Calculated properties

Within r²SCAN, double perovskite Sr$_{2}$CoTeO$_{6}$ is found to have a maximum local moment m$_{max}$ of 2.53 μ_B and a volume magnetization μ$_{0M}$ of 0.00 T. Experiment gives Sr2CoTeO6 (P21/c) an ordered moment of 2.15 μB (for Co, 2.9 K, neutron powder diffraction).

Within r2SCAN+rVV10, Cl6 Cs2 Ni1 V1 in Fm$\bar{3}$m is found to have a maximum local moment m$_{max}$ of 2.55 μ_B, a volume magnetization μ$_{0M}$ of 0.24 T and a magnetic energy difference ΔE = E$_{other}$ − E$_{FM}$ (lowest-energy other order) of 14 meV per magnetic atom.

tetragonal BaCo$_{2}$P$_{2}$ in I4/mmm, No. 139 was studied in r²SCAN (remark: the magnetic order is undecided), where its maximum local moment m$_{max}$ equals 0.56 μ_B, its volume magnetization μ$_{0M}$ equals 0.14 T, its absolute DOS spin polarization at E$_{F}$ equals 41 % and its magnetic energy difference ΔE = E$_{other}$ − E$_{FM}$ (lowest-energy other order) equals 1 meV per magnetic atom.

Within r2SCAN+U, trigonal MnSiF$_{6}$ in P-31c, No. 163 (remark: the magnetic order is undecided) is found to have a maximum local moment m$_{max}$ of 4.31 μ_B, a volume magnetization μ$_{0M}$ of 0.00 T and a magnetic energy difference ΔE = E$_{other}$ − E$_{FM}$ (lowest-energy other order) of 0.0 meV per magnetic atom.

Li3Mn4Ni5Ge4 in P-43m was studied in r²SCAN, where its maximum local moment m$_{max}$ equals 3.74 μ_B, its volume magnetization μ$_{0M}$ equals 0.99 T, its absolute DOS spin polarization at E$_{F}$ equals 16 % and its magnetic energy difference ΔE = E$_{other}$ − E$_{FM}$ (lowest-energy other order) equals 164 meV per magnetic atom.

Within r²SCAN, Na4IrO5 in P-1 is found to have a maximum local moment m$_{max}$ of 1.08 μ_B, a volume magnetization μ$_{0M}$ of 0.00 T and a magnetic energy difference ΔE = E$_{other}$ − E$_{FM}$ (lowest-energy other order) of -26 meV per magnetic atom.

Within r²SCAN, hexagonal Sc$_{8}$HfP in P6$_{3}$/mmc, No. 194 is found to have a maximum local moment m$_{max}$ of 0.45 μ_B, a volume magnetization μ$_{0M}$ of 0.00 T, an absolute DOS spin polarization at E$_{F}$ of 0.0 % and a magnetic energy difference ΔE = E$_{other}$ − E$_{FM}$ (lowest-energy other order) of -2 meV per magnetic atom.

monoclinic NaMn$_{2}$CrO$_{6}$ in C2/c, No. 15 was studied in PBE+U (remark: the magnetic order is undecided), where its maximum local moment m$_{max}$ equals 2.88 μ_B, its volume magnetization μ$_{0M}$ equals 0.82 T and its magnetic energy difference ΔE = E$_{other}$ − E$_{FM}$ (lowest-energy other order) equals 0.0 meV per magnetic atom.

hexagonal Gd$_{2}$CoAl$_{3}$ in P6$_{3}$/mmc, No. 194 was studied in r²SCAN, where its maximum local moment m$_{max}$ equals 7.32 μ_B, its volume magnetization μ$_{0M}$ equals 1.44 T, its absolute DOS spin polarization at E$_{F}$ equals 18 % and its magnetic energy difference ΔE = E$_{other}$ − E$_{FM}$ (lowest-energy other order) equals -28 meV per magnetic atom.

Within GGA-PBE, MgV11H8 in P4/mmm is found to have a maximum local moment m$_{max}$ of 0.67 μ_B, a volume magnetization μ$_{0M}$ of 0.00 T, an absolute DOS spin polarization at E$_{F}$ of 0.0 % and a magnetic energy difference ΔE = E$_{other}$ − E$_{FM}$ (lowest-energy other order) of -10 meV per magnetic atom.

trigonal Co$_{2}$ZrSe$_{2}$I$_{4}$ in P-3m1, No. 164 was studied in r2SCAN+rVV10, where its maximum local moment m$_{max}$ equals 2.50 μ_B and its volume magnetization μ$_{0M}$ equals 0.00 T.

Within r²SCAN, rhombohedral Li$_{3}$Cr$_{3}$Te$_{4}$I$_{4}$ in R3m, No. 160 (remark: the magnetic order is undecided) is found to have a maximum local moment m$_{max}$ of 3.25 μ_B, a volume magnetization μ$_{0M}$ of 0.26 T and a magnetic energy difference ΔE = E$_{other}$ − E$_{FM}$ (lowest-energy other order) of 0.2 meV per magnetic atom.

Within r2SCAN+rVV10, orthorhombic KNiAlF$_{6}$ in Imma, No. 74 is found to have a maximum local moment m$_{max}$ of 1.72 μ_B, a volume magnetization μ$_{0M}$ of 0.00 T and a magnetic energy difference ΔE = E$_{other}$ − E$_{FM}$ (lowest-energy other order) of -4 meV per magnetic atom.

Within HSE, RbFe(O2)(S2O6) in P2/m is found to have a maximum local moment m$_{max}$ of 3.54 μ_B, a volume magnetization μ$_{0M}$ of 0.32 T and a magnetic energy difference ΔE = E$_{other}$ − E$_{FM}$ (lowest-energy other order) of 337 meV per magnetic atom.

monoclinic BeCr$_{3}$O$_{6}$ in P2$_{1}$, No. 4 was studied in r2SCAN+U, where its maximum local moment m$_{max}$ equals 2.37 μ_B, its volume magnetization μ$_{0M}$ equals 1.01 T, its absolute DOS spin polarization at E$_{F}$ equals 100 % and its magnetic energy difference ΔE = E$_{other}$ − E$_{FM}$ (lowest-energy other order) equals 6 meV per magnetic atom.

Within r2SCAN+U, monoclinic Li$_{16}$Mn$_{6}$SeO$_{23}$ in Cm, No. 8 (remark: the magnetic order is undecided) is found to have a maximum local moment m$_{max}$ of 2.62 μ_B and a volume magnetization μ$_{0M}$ of 0.51 T.

tetragonal NbCrCo$_{2}$Sb$_{2}$ in I-42d, No. 122 was studied in GGA-PBE, where its maximum local moment m$_{max}$ equals 3.02 μ_B, its volume magnetization μ$_{0M}$ equals 0.34 T, its absolute DOS spin polarization at E$_{F}$ equals 100 % and its magnetic energy difference ΔE = E$_{other}$ − E$_{FM}$ (lowest-energy other order) equals 74.5 meV per magnetic atom.

tetragonal Fe$_{2}$CoZnC in P4/mmm, No. 123 was studied in GGA-PBE, where its maximum local moment m$_{max}$ equals 1.33 μ_B, its volume magnetization μ$_{0M}$ equals 0.71 T, its absolute DOS spin polarization at E$_{F}$ equals 61 % and its magnetic energy difference ΔE = E$_{other}$ − E$_{FM}$ (lowest-energy other order) equals 39 meV per magnetic atom.

triclinic Li$_{5}$Mo$_{6}$O$_{12}$ in P-1, No. 2 was studied in r2SCAN+U, where its maximum local moment m$_{max}$ equals 1.72 μ_B, its volume magnetization μ$_{0M}$ equals 0.00 T and its magnetic energy difference ΔE = E$_{other}$ − E$_{FM}$ (lowest-energy other order) equals -164 meV per magnetic atom.

tetragonal Ti$_{3}$Cu$_{4}$ in I4/mmm, No. 139 was studied in GGA-PBE, where its maximum local moment m$_{max}$ equals 0.29 μ_B, its volume magnetization μ$_{0M}$ equals 0.00 T, its absolute DOS spin polarization at E$_{F}$ equals 0.0 % and its magnetic energy difference ΔE = E$_{other}$ − E$_{FM}$ (lowest-energy other order) equals -1 meV per magnetic atom. In the lab, it shows an ordered moment of 0.17 μB (single crystal, for Ti, 5 K, single-crystal neutron diffraction).

orthorhombic CoMnSe$_{2}$ in Pmc2$_{1}$, No. 26 was studied in r2SCAN+rVV10, where its maximum local moment m$_{max}$ equals 4.19 μ_B, its volume magnetization μ$_{0M}$ equals 0.26 T and its magnetic energy difference ΔE = E$_{other}$ − E$_{FM}$ (lowest-energy other order) equals -185 meV per magnetic atom.

trigonal BaCoON in P3$_{1}$, No. 144 was studied in r2SCAN+rVV10, where its maximum local moment m$_{max}$ equals 2.05 μ_B, its volume magnetization μ$_{0M}$ equals 0.00 T and its magnetic energy difference ΔE = E$_{other}$ − E$_{FM}$ (lowest-energy other order) equals -377 meV per magnetic atom.

FeI3 in C2/m was studied in r2SCAN+rVV10, where its maximum local moment m$_{max}$ equals 3.81 μ_B, its volume magnetization μ$_{0M}$ equals 0.00 T and its magnetic energy difference ΔE = E$_{other}$ − E$_{FM}$ (lowest-energy other order) equals -21.5 meV per magnetic atom.

Within r²SCAN, orthorhombic Zn$_{2}$CoO$_{3}$ in Cmc2$_{1}$, No. 36 is found to have a maximum local moment m$_{max}$ of 2.40 μ_B, a volume magnetization μ$_{0M}$ of 0.00 T and a magnetic energy difference ΔE = E$_{other}$ − E$_{FM}$ (lowest-energy other order) of -7 meV per magnetic atom.